Simulation summary

Q: What does HSE06 hybrid DFT give for aluminum monosulfide (AlS) in R3̄m, rhombohedral?
A: The computed least direct gap is 3.26 eV and the computed band gap with spin-orbit coupling is 2.12 eV.

Q: What does r2SCAN meta-GGA give for B2 MgAg?
A: The mean Bader charge (Mg) is 1.55 e and the mean Bader charge (Ag) is -1.55 e.

Task: estimate the r2SCAN+rVV10 result for BiTeSe4 in P2/m.
Answer: plasma frequency 2.83 eV, rms Fermi velocity 4.16 ×10⁵ m/s, resistivity times mean free path 26.8 ×10⁻¹⁶ Ω m², lowest plasma frequency 2.65 eV, highest plasma frequency 3.08 eV and resistivity times mean free path along best axis 22.6 ×10⁻¹⁶ Ω m²

Q: What does r2SCAN meta-GGA give for BaPdSn₆ in P4/mmm, tetragonal?
A: The unscreened plasma energy of free electrons is 4.31 eV, the lowest plasmon is 11.97 eV, the plasmonic quality −ε1/ε2 at 633 nm is 0.21, the sunlight absorbed by an opaque piece is 35 %, the daylight through a 10 nm film is 17 % and the width of hyperbolic range is 0.00 eV.

Q: What does r2SCAN+rVV10 give for Fr₂AgScBr₆ in Fm3̄m, cubic?
A: The field gradient Vzz (Fr) is 0.00 ×10²¹ V/m², the field gradient Vzz (Ag) is 0.00 ×10²¹ V/m², the field gradient Vzz (Sc) is 0.00 ×10²¹ V/m², the field gradient Vzz (Br) is 18.3 ×10²¹ V/m², the field gradient's asymmetry (Br) is 0.00 and the quadrupole coupling size (Br) is 136 MHz.

Q: What does r2SCAN+U+rVV10 give for In₂CrBr₄ in I4/mmm, tetragonal?
A: The volume is 31 Å³/atom.

Task: estimate the r2SCAN meta-GGA result for Ba₂LuO₄ in I4/mmm, tetragonal.
Answer: absorption of a small sphere in water (400 to 700 nm) 11 μm²/μm³ and absorption of a small sphere in water (700 to 1350 nm) 11 μm²/μm³

Task: estimate the r2SCAN+rVV10 result for Cs₂CuBrCl₆ in I4/mmm, tetragonal.
Answer: elastic constant (C11) 31.0 GPa, elastic constant (C12) 23.8 GPa, elastic constant (C13) 4.5 GPa, elastic constant (C33) 41.6 GPa, elastic constant (C44) 5.5 GPa and elastic constant (C66) 15.9 GPa

Q: What does r2SCAN meta-GGA give for MnRhAs in P4/nmm, tetragonal?
A: The volume is 14 Å³/atom.
Measurements on MnRhAs (P-62m) find a volume of 15.02 Å³/atom (diffraction).

Q: What does r2SCAN+U give for Ba2La2NiW2O12 in R-3m?
A: The formation energy is -2.9 eV/atom.

Q: What does r2SCAN meta-GGA give for BaZn₃Sn₃ in R3̄m, rhombohedral?
A: The unscreened plasma energy of free electrons is 2.28 eV, the least unscreened plasma energy over polarisations is 1.43 eV, the lowest plasmon is 11.53 eV, the sunlight absorbed by an opaque piece is 42 %, the daylight through a 10 nm film is 22 % and the width of hyperbolic range is 0.00 eV.

Q: What does r2SCAN meta-GGA give for Zr2CuGa3 in Cm?
A: The states at the Fermi level per eV per atom of its element (Zr 4d) is 0.68, the states at the Fermi level per eV per atom of its element (Cu 3d) is 0.10, the states at the Fermi level per eV per atom of its element (Ga 4s) is 0.012 and the states at the Fermi level per eV per atom of its element (Ga 4p) is 0.13.